Calculated properties

BeAuVO4 (I-4), lattice parameters set to BeAgVO4 values | HSE06 hybrid DFT | computed band gap: 2.37 eV
CaAuP (Cmcm) | DFT-LDA | volume: 19.7 Å³ per atom [lab value: CaAuP (P63/mmc): volume = 20.47 Å³/atom (diffraction)]
In2SiSTe2 (Fmm2) | DFT-LDA | density of states within about 0.4 eV of the Fermi level: 0.440 states/eV per atom
full-Heusler Co2MnGa, ε_[111] = +1.5%, uniaxial | r2SCAN meta-GGA | density of states within about 0.2 eV of the Fermi level: 0.704 states/eV per atom | mean Fermi velocity: 2.267 10⁵ m/s | spin polarisation near the Fermi level: 10.37 % | largest spin moment on one atom: 3.029 μB | energy relative to the unstrained cell: 2.941 meV/atom | uniaxial stress, positive in tension: 5.113 GPa [lab value: unstrained Co2MnGa (L21, Fm-3m): ordered moment = 3 μB (for Mn)]
Sn2Ge2RuP4 (P1) | PET-MAD-S 1.6 (machine-learned potential) | bulk modulus: 96 GPa
ZrTaP (P-62m) | r2SCAN meta-GGA | volume: 16.9 Å³ per atom
thallium tetrafluoroaluminate (P4/mmm) | HSE06 hybrid DFT | computed band gap: 5.49 eV
A15 V3Ir, ε_[001] = -3%, uniaxial | HSE06 hybrid DFT | volume: 13.0 Å³ per atom [lab value: unstrained V3Ir (Pm-3n): volume = 13.70 Å³/atom (diffraction)]
InGa3Al2As6 (P3m1) | DFT (PBEsol) (remark: without LO-TO splitting) | highest zone-center phonon frequency: 367 cm⁻¹
GdCoSi (P4/nmm) | DFT (PBEsol) | formation energy: -0.79 eV per atom
MgHg3S4 (P3m1) | r2SCAN+D3(BJ) | computed smallest direct gap: 0.453 eV
Mg3ZnO2S2 (Pmm2) | r2SCAN meta-GGA | volume: 13.6 Å³ per atom